| Crystal | Symmetry | Case | Functional | Result | lab value |
|---|---|---|---|---|---|
| AlGaAsP | P-4m2 | superlattice period 4 + 4 | PBEsol | density 3.909 g/cm³; mean distance to the nearest neighbour 2.405 Å; lattice constant a 3.936 Å; lattice constant c 22.22 Å; mean distance from P to its 4 nearest neighbours 2.379 Å; mean distance from As to its 4 nearest neighbours 2.439 Å | - |
| dhcp Al | P6_3/mmc | - | PET-MAD-S 1.6 (machine-learned potential) | volume 16 Å³ per atom | Al (Fm-3m): volume 16.60 Å³/atom (diffraction) |